DFT results

Within DFT (PBE), V_Cl^{×} in PbFCl-type YOCl (24-atom supercell, elemental reference states) is found to have a formation energy of 3.92 eV.
A (0001) film of Zr (about 8 Å thick) was studied in DFT (PBE), where its calculated band gap equals 0.00 eV.
Within DFT (PBEsol), Pb substituting for In in InGa2AlO6 (space group R3) (1 in 4) is found to have a net spin moment of the cell of 0.926 μB and a largest spin moment on one atom of 0.228 μB.
Fe_Ti in Ba2SnTiO6 (space group Fm-3m, #225) (on 1 of 4 sublattice sites) was studied in DFT (PBEsol), where its lattice constant a equals 8.106 Å, its mean distance from the doped site to its 6 nearest neighbours equals 1.960 Å and its change in volume per atom equals -0.373 %.
Within DFT (PBE), double perovskite Sr2CoReO6(100) surface (5.6 Å thick) (remark: not the ground state) is found to have a surface energy of 0.67 J/m².
Si_Li^{×} (11-fold site) in Li2Si (space group R-3m, #166) (Si-rich limit, 24-atom supercell) was studied in PET-OMAD-S (machine-learned potential), where its formation energy equals 0.71 eV.
A neutral N vacancy in ZrTiN2 (space group R-3m) (28-atom cell) was studied in DFT (PBE), where its mean outward shift of the defect site's first shell of neighbours equals 0.087 Å and its largest shift of a host atom equals 0.124 Å.
Within DFT (PBE), an atomically thin sheet of ordered W0.5Mo0.5S1.5Se0.5 (space group Cm, #8) (2-layer) is found to have a mean electron effective mass of 0.41 electron masses.
B2 VMn(110) surface (10.2 Å thick) was studied in DFT (PBEsol) (remark: doubtful), where its work function equals 4.80 eV.
Within DFT (PBEsol), the (11-20) surface of Sc2TaNbN4 (space group P-6m2) (7.7 Å film) (remark: doubtful: it includes the strain energy of another functional's geometry) is found to have a surface energy of 3.31 J/m².
FePbGeTaO6 (space group F-43m) was studied in RPBE, where its density of states within about 0.4 eV of the Fermi level equals 0.182 states/eV per atom, its spin polarisation near the Fermi level equals -5.39 % and its largest spin moment on one atom equals 3.949 μB.
Cd2Mg3ZnO6 (space group P1, #1) was studied in DFT (PBEsol), where its formation energy equals -1.89 eV per atom.
Within r²SCAN+D4, an atomically thin sheet of ordered Sb2Se0.5S2.5 (space group Cm, #8) (2-layer) (remark: doubtful) is found to have an ionization potential of 5.35 eV.
Sc substituting for Zr in Pb2ZrTiO6 (space group I4mm) (1 in 4) was studied in DFT (PBEsol), where its lattice constant a equals 5.644 Å, its lattice constant c equals 8.327 Å, its mean distance from the doped site to its 6 nearest neighbours equals 2.114 Å and its change in volume per atom equals -0.516 %.
WC-type MoC(11-20) surface (5.8 Å thick) was studied in PET-MAD-S 1.6 (machine-learned potential), where its surface energy equals 3.44 J/m².
V_Hf^{×} in HfWO5 (space group Pmma, #51) (28 atoms per supercell) was studied in vdW-DF2, where its net spin moment of the cell equals 4 μB and its largest spin moment on one atom equals 1.126 μB.
V_N^{×} (next to 4 Al and 2 Sc) in ordered Sc0.5In0.125Al0.375N (space group C2/m, #12) (48-atom supercell, elemental reference states) was studied in revPBE (remark: doubtful: it includes the strain energy of another functional's geometry), where its formation energy equals 3.13 eV.
A sheet of Sc2F3Br3 (space group R3) (5 layers) was studied in PBE0+D3(BJ) (remark: doubtful: the step to a band edge, which was taken from another method's bands, may not hold here), where its ionization potential equals 3.75 eV.
D022 NbAl3 (space group I4/mmm) was studied in DFT (PBE), where its density of states within about 0.2 eV of the Fermi level equals 0.131 states/eV per atom.
Within r2SCAN meta-GGA, Ba2CuO3(001) surface (space group Immm, #71) (6.5 Å thick) is found to have a work function of 1.42 eV.
An atomically thin sheet of 1T-HfS2 (2-layer) was studied in rev-vdW-DF2, where its ionization potential equals 6.56 eV.
Sn(0001) surface (space group P63/mmc, #194) (22.6 Å film with H-terminated surfaces) was studied in r2SCAN meta-GGA, where its electron affinity equals 4.51 eV.
Cu_Zn in ordered Mg0.5Cd0.25Zn0.25O (space group R3m, #160) (on 1 of 4 sublattice sites) was studied in DFT (PBE), where its lattice constant a equals 3.096 Å, its lattice constant c equals 30.90 Å, its mean distance from the doped site to its 6 nearest neighbours equals 2.181 Å and its change in volume per atom equals 0.029 %.
P_S (site 2 of 3) in ordered Mg0.2Hg0.8S (space group I-4m2, #119) (x_P = 10%) was studied in DFT (PBEsol), where its calculated gap between filled and empty levels equals 0.000 eV.
Within SCAN, an atomically thin sheet of WSSe (space group R3m, #160) (5-layer) (remark: doubtful) is found to have a work function of 5.80 eV.
Cs2GeCl6(111) surface (space group Fm-3m, #225) (5.9 Å thick) was studied in PW91, where its calculated smallest direct gap equals 2.521 eV.
Within DFT (PBEsol), P_Sb^{×} in ordered AlP0.25As0.5Sb0.25 (space group Pmm2, #25) (32-atom supercell, elemental reference states) is found to have a formation energy of -0.92 eV.
Within DFT (PBEsol), L12 FeNi3 (space group Pm-3m, #221) is found to have a density of states within about 0.2 eV of the Fermi level of 0.748 states/eV per atom, a mean Fermi velocity of 3.184 10⁵ m/s, a spin polarisation near the Fermi level of -59.90 % and a largest spin moment on one atom of 2.832 μB. As measured, it has an ordered moment of 2.97 μB (for Fe, neutron diffraction).
An atomically thin sheet of 2H-TaS2 (space group P63/mmc, #194) (5-layer) was studied in DFT-LDA, where its work function equals 6.20 eV. Experimentally, TaS2 (P63/mmc) has a work function of 5.6 eV.
TaNiAl2(100) surface (space group I-4m2, #119) (5.7 Å thick) was studied in EAM (force field), where its surface energy equals 1.29 J/m².
Within DFT-LDA, a sheet of gamma-GaSe (space group R3m) (2 layers) is found to have an electron affinity of 4.03 eV. When GaSe (phase not stated) is measured, the electron affinity is 3.35 eV.
Within DFT (PBE), V_S^{×} (next to 3 W) in NbWS4 (space group P-6m2, #187) (24-atom supercell, elemental reference states) (remark: doubtful: it includes the strain energy of another functional's geometry) is found to have a formation energy of 3.21 eV.